DFT results

Compound & Space group & Case & Functional & Remark & Result & observed \\
\hline
GaGeSb2 & R-3m & - & DFT-LDA & - & electronic density of states near the Fermi level (within about 0.2 eV) 0.490 states/eV per atom; mean magnitude of the group velocity on the Fermi surface 11.37 10⁵ m/s & - \\
trigonal CCuNb2S2 & P3m1 & biaxially strained by -1% in the (11-20) plane & DFT-LDA & - & calculated electronic band gap 0.0 eV & - \\
tetragonal AuCa2Pd & P4/mmm & - & HISS+SOC & without LO-TO splitting & highest optical phonon frequency at Γ 202 cm⁻¹ & - \\
orthorhombic GeMo2Si3 & Amm2 & - & DFT (PBEsol) & - & electronic density of states near the Fermi level (within about 0.2 eV) 0.097 states/eV per atom; isotropic shear modulus μ (Hill approximation) 179.8 GPa; E_Hill 419.3 GPa; orientationally averaged unscreened plasma frequency 2.345 eV; orientation-averaged ρλ product 53.43 10⁻¹⁶ Ω m²; ν (Hill average) 0.166 & - \\
trigonal Ga8Se7Te & P3m1 & - & PET-MAD-S 1.6+D3(BJ) (machine-learned potential) & - & cell volume per atom 25 Å^3/atom & - \\
orthorhombic Cu2GeSe3 & Imm2 & +1% biaxial strain in the (010) plane, other dimensions held & HSE12s & doubtful & calculated minimum vertical band gap 0.282 eV & unstrained Cu2GeSe3 (Imm2): band gap = 0.78 eV (direct) \\
orthorhombic NiPdSi2 & Pmm2 & - & optB88-vdW & - & heat of formation -0.3 eV per atom & - \\
tetragonal FeGeK2Te4 & I-42m & under uniaxial strain of -1% in the [001] direction & SevenNet-l3i5+D3(BJ) (machine-learned potential) & - & cell volume per atom 31 Å^3/atom & - \\
rhombohedral HfNiSi4 & R-3m & - & WC & doubtful: it includes the strain energy of another functional's geometry & heat of formation -0.4 eV per atom & - \\
orthorhombic Ni5Ti & Cmmm & - & DFT (r2SCAN) & - & cell volume per atom 11 Å^3/atom & - \\
cubic AlPtSn & F-43m & - & PET-OMat-S (machine-learned potential) & - & isotropic shear modulus μ (Hill approximation) 19.64 GPa; E_Hill 55.47 GPa; C11 130.9 GPa; C12 92.25 GPa; C44 19.84 GPa; ν (Hill average) 0.412 & - \\
monoclinic As2CdIn & P2/m & - & r2SCAN+SOC & - & electronic density of states near the Fermi level (within about 0.2 eV) 0.389 states/eV per atom; mean magnitude of the group velocity on the Fermi surface 7.300 10⁵ m/s & - \\
orthorhombic AlMo2Ni & Cmmm & - & DFT (PBEsol) & - & magnetization M 0.0 μ_B/atom & - \\
orthorhombic Ga3InN4 & Amm2 & biaxially strained by -1% in the (001) plane & DFT (PBEsol) & - & cell volume per atom 12 Å^3/atom & - \\
tetragonal Ge4PdPt & P4/mmm & in the unit cell of PtPdSn4 & DFT (PBEsol) & - & wavenumber of the lowest-lying optical phonon at the Brillouin zone centre (negative if imaginary) 38.43 cm⁻¹ & - \\
tetragonal GaMgRu & I4mm & - & PBEsol+DMFT & - & largest lasting magnetic moment of any d shell in the paramagnetic regime 0.071 μ_B; maximum equal-time d-shell moment 1.372 μ_B; quasiparticle mass enhancement 1.111 & - \\
trigonal O4TiZn2 & P-3m1 & - & hybrid DFT (HSE06) & - & heat of formation -2.1 eV per atom & O4TiZn2 (spinel, Fd-3m): formation enthalpy = -1652.1 kJ/mol (298.15 K) \\
monoclinic As2CaO6 & C2/m & - & optPBE-vdW & - & compression modulus 42 GPa & - \\
monoclinic CsF6InZr & C2 & - & DFT (r2SCAN) & doubtful: it relaxed to a cell whose proportions differ from the given one's by over 8%; without LO-TO splitting & highest optical phonon frequency at Γ 569 cm⁻¹ & - \\
tetragonal HgS5Zn4 & I-4 & - & r2SCAN+SOC & - & heat of formation -0.8 eV per atom & - \\
tetragonal AgIn2PSe2 & I-4m2 & biaxially strained by -1% in the (001) plane & optPBE-vdW & - & wavenumber of the lowest-lying optical phonon at the Brillouin zone centre (negative if imaginary) 25.54 cm⁻¹ & - \\
tetragonal Ga2MgNb & P4/mmm & - & SOGGA & - & cell volume per atom 16 Å^3/atom & - \\
monoclinic Pb2S2SeSn2Te & Pm & under uniaxial strain of +2.4% in the [100] direction & rVV10 & - & wavenumber of the lowest-lying optical phonon at the Brillouin zone centre (negative if imaginary) 22.81 cm⁻¹ & - \\
orthorhombic GeNbV4 & Cmmm & - & PET-MAD-S 1.6 (machine-learned potential) & - & compression modulus 179 GPa & - \\
3R-MoS2 & R3m & - & DFT-LDA & - & cell volume per atom 17 Å^3/atom & volume = 17.61 Å³/atom (diffraction) \\
BaSrI2Cl2 & R3m & - & rev-vdW-DF2 & - & electron effective mass m* 0.31 m0 & - \\
L10 FePt & - & at 12 GPa & PBEsol+DMFT & - & calculated electronic band gap 0.0 eV & - \\
hexagonal MoTe2 & P6_3mc & - & hybrid DFT (HSE06) & doubtful: it includes the strain energy of another functional's geometry & heat of formation -0.3 eV per atom & MoTe2 (P21/m): formation enthalpy = -84 kJ/mol (powder, 298.15 K, quoted from O'Hare and Hope) \\
rhombohedral AuS2Sc & R-3m & - & r2SCANh & - & calculated minimum vertical band gap 2.956 eV & - \\
rhombohedral Al3Ga5N8 & R3m & - & r2SCAN+rVV10 & - & calculated electronic band gap 2.6 eV & - \\
tetragonal Ca2OTe & I-42d & - & hybrid DFT (HSE06) & - & heat of formation -2.2 eV per atom & - \\
cubic AlPtSi & F-43m & - & hybrid DFT (HSE06) & without LO-TO splitting & highest optical phonon frequency at Γ 295 cm⁻¹ & - \\